DFT results

## MnN (P63/mmc)
r2SCAN results
bulk modulus: 197 GPa
experimental value: MnN (I4/mmm): bulk modulus 173 GPa (powder, X-ray diffraction in a diamond anvil cell)

## aluminum oxide (Al2O3) (P-1)
r2SCAN results
bulk modulus: 201 GPa
experimental value: Al2O3 (phase not stated): bulk modulus 254.4 GPa (298 K, crystalline)